Simulation summary

Task: estimate the PET-OMAD-S (machine-learned potential) result for tetragonal Na4AuTl3 (P-4m2, No. 115).
Answer: G_VRH 9.45 GPa, Hill Young's modulus EH 25.43 GPa, elastic constant C11 48.17 GPa, elastic constant C12 9.86 GPa, elastic constant C13 25.92 GPa and elastic constant C33 28.07 GPa

Task: estimate the DFT (r2SCAN) result for tetragonal Cd2MgTe3 (I-4m2, No. 119).
Answer: G_VRH 13.97 GPa, Hill Young's modulus EH 37.49 GPa, elastic constant C11 62.32 GPa, elastic constant C12 22.84 GPa and elastic constant C13 33.73 GPa

Q: What does DFT (PBEsol) give for trigonal Al3AsBi2 (P3m1, No. 156)?
A: The G_VRH is 25.19 GPa, the Hill Young's modulus EH is 64.66 GPa, the elastic constant C11 is 86.31 GPa, the elastic constant C12 is 34.46 GPa, the elastic constant C13 is 26.96 GPa and the elastic constant C33 is 98.44 GPa.

Task: estimate the PET-OMAD-S (machine-learned potential) result for trigonal ordered Sn0.3125Ge0.4375Si0.25 (P3m1, No. 156).
Answer: G_VRH 27.39 GPa, Hill Young's modulus EH 70.91 GPa, elastic constant C11 92.82 GPa, elastic constant C12 39.97 GPa, elastic constant C13 34.95 GPa and elastic constant C33 113.8 GPa

Q: What does MACE-MPA-0 (machine-learned potential) give for monoclinic Sc3GaAl2N6 (Cm, No. 8)?
A: The G_VRH is 54.55 GPa, the Hill Young's modulus EH is 145.1 GPa, the Hill-averaged Poisson ratio is 0.330, the isotropic aggregate VP is 7.549 km/s, the polycrystalline transverse sound velocity is 3.805 km/s and the Debye temperature from elastic constants is 546.1 K.

Task: estimate the PET-OMat-S (machine-learned potential) result for monoclinic Co2Ag2In3Al3 (Pm, No. 6).
Answer: G_VRH 37.73 GPa and Hill Young's modulus EH 98.55 GPa

Task: estimate the PET-OMAD-S (machine-learned potential) result for trigonal In3NPAs (P3m1, No. 156).
Answer: G_VRH 27.57 GPa, Hill Young's modulus EH 73.27 GPa, elastic constant C11 108.6 GPa, elastic constant C12 49.57 GPa, elastic constant C13 47.40 GPa and elastic constant C33 139.6 GPa

Task: estimate the PET-MAD-S 1.6 (machine-learned potential) result for orthorhombic ThVB4 (Cmmm, No. 65).
Answer: G_VRH 160.3 GPa, Hill Young's modulus EH 372.2 GPa, Hill-averaged Poisson ratio 0.161, isotropic aggregate VP 6.874 km/s, polycrystalline transverse sound velocity 4.370 km/s and Debye temperature from elastic constants 648.0 K

Q: What does PET-OMat-S (machine-learned potential) give for Hf5Al2C3 (R-3m)?
A: The G_VRH is 106.7 GPa, the Hill Young's modulus EH is 258.2 GPa, the elastic constant C11 is 301.3 GPa, the elastic constant C12 is 76.12 GPa, the elastic constant C13 is 74.36 GPa and the elastic constant C33 is 283.8 GPa.

Task: estimate the SevenNet-0 (machine-learned potential) result for orthorhombic ScTaO4 (Cmmm, No. 65).
Answer: G_VRH 81.03 GPa, Hill Young's modulus EH 211.1 GPa, Hill-averaged Poisson ratio 0.303, isotropic aggregate VP 6.610 km/s, polycrystalline transverse sound velocity 3.517 km/s and Debye temperature from elastic constants 507.5 K

Q: What does PET-OMat-S+D3(BJ) (machine-learned potential) give for trigonal Bi5SbSe2Te7 (P3m1, No. 156)?
A: The G_VRH is 17.73 GPa, the Hill Young's modulus EH is 46.10 GPa, the elastic constant C11 is 66.84 GPa, the elastic constant C12 is 22.55 GPa, the elastic constant C13 is 30.21 GPa and the elastic constant C33 is 47.88 GPa.

Task: estimate the SevenNet-0 (machine-learned potential) result for CdHfSi2O7 (C2).
Answer: G_VRH 55.50 GPa, Hill Young's modulus EH 147.9 GPa, Hill-averaged Poisson ratio 0.333, isotropic aggregate VP 6.333 km/s, polycrystalline transverse sound velocity 3.171 km/s and Debye temperature from elastic constants 455.7 K

Task: estimate the Tersoff (force field) result for monoclinic ordered Si0.5Ge0.5 (Pm, No. 6).
Answer: G_VRH 56.12 GPa, Hill Young's modulus EH 138.4 GPa, Hill-averaged Poisson ratio 0.233, Vickers hardness HV from an empirical formula 8.474 GPa, isotropic aggregate VP 6.402 km/s and polycrystalline transverse sound velocity 3.778 km/s

Q: What does rigid-ion Morse (force field) give for monoclinic Ba4TiSnO8 (C2/m, No. 12)?
A: The G_VRH is 46.92 GPa, the Hill Young's modulus EH is 121.9 GPa, the Hill-averaged Poisson ratio is 0.299, the isotropic aggregate VP is 5.091 km/s, the polycrystalline transverse sound velocity is 2.724 km/s and the Debye temperature from elastic constants is 360.7 K.

Task: estimate the PET-MAD-S 1.6 (machine-learned potential) result for orthorhombic ordered Nb0.5Ta0.5 (Cmmm, No. 65).
Answer: G_VRH 22.64 GPa, Hill Young's modulus EH 63.81 GPa, Hill-averaged Poisson ratio 0.409, isotropic aggregate VP 3.441 km/s, polycrystalline transverse sound velocity 1.347 km/s and Debye temperature from elastic constants 172.8 K
As measured, Nb0.5Ta0.5 (alloy, Im-3m) has a Debye temperature of 239 K (calorimetric, T³ term of normal-state heat capacity).

Q: What does WC give for wurtzite BP (P6_3mc, No. 186)?
A: The G_VRH is 163.9 GPa, the Hill Young's modulus EH is 372.2 GPa, the elastic constant C11 is 413.2 GPa, the elastic constant C12 is 63.83 GPa and the elastic constant C13 is 28.57 GPa.
Experimentally, BP (F-43m) has a shear modulus of 136 GPa and a Young's modulus of 324 GPa.